Calculated properties

1. Na2(N3)F in C2/m: the RPA on the volume (on PBEsol's orbitals) RPA atomic volume 13.09 Å³/atom
2. Li8O(BO3)2 in P-1: the RPA on the volume (on PBEsol's orbitals) RPA atomic volume 8.47 Å³/atom
3. Cd3AsAt3 in Pmm2: the RPA on the volume (on PBEsol's orbitals) RPA atomic volume 37.45 Å³/atom
4. lithium orthoantimonate (Li3SbO4) in P2/c: the RPA on the volume (on PBEsol's orbitals) RPA atomic volume 9.43 Å³/atom; vs lab value: volume = 9.49 Å³/atom (293 K, diffraction)
5. NaScTi2O6 in R3: the RPA on the volume (on PBEsol's orbitals) RPA atomic volume 10.98 Å³/atom
6. Na4HgP2 in R-3m: the RPA on the volume (on PBEsol's orbitals) RPA atomic volume 25.84 Å³/atom; vs lab value: volume = 26.32 Å³/atom (diffraction)
7. monoclinic sodium aluminum fluoride: the RPA on the volume (on PBEsol's orbitals) RPA atomic volume 11.71 Å³/atom; vs lab value: volume = 11.79 Å³/atom (295 K, diffraction)
8. Li2SrSiO4 in P3121: the RPA on the volume (on PBEsol's orbitals) RPA atomic volume 11.30 Å³/atom
9. K2Li4UO6 in P-3m1: the RPA on the volume (on PBEsol's orbitals) RPA atomic volume 13.63 Å³/atom; vs lab value: volume = 13.64 Å³/atom (diffraction)
10. NaBe4SbO7 in F-43m: the RPA on the volume (on PBEsol's orbitals) RPA atomic volume 8.74 Å³/atom; vs lab value: NaBe4SbO7 (P63mc): volume = 8.89 Å³/atom (diffraction)
11. K2Al5Sb3O16 in P1: the RPA on the volume (on PBEsol's orbitals) RPA atomic volume 11.29 Å³/atom
12. Rb2(OH)Br in P2_1/m: the RPA on the volume (on PBEsol's orbitals) RPA atomic volume 25.68 Å³/atom
13. LiTlO2 in I4_1/amd: the RPA on the volume (on PBEsol's orbitals) RPA atomic volume 11.93 Å³/atom
14. LaF3 in P63/mmc: the RPA on the volume (on PBE's orbitals) RPA atomic volume 13.73 Å³/atom; vs lab value: volume = 13.70 Å³/atom (diffraction)
15. antifluorite lithia: the RPA on the volume (on PBEsol's orbitals) RPA atomic volume 8.06 Å³/atom; vs lab value: volume = 8.22 Å³/atom (diffraction)
16. NiAs-type magnesium telluride in P6_3/mmc: the RPA on the volume (on PBEsol's orbitals) RPA atomic volume 25.88 Å³/atom; vs lab value: MgTe (P63mc): volume = 33.00 Å³/atom (diffraction)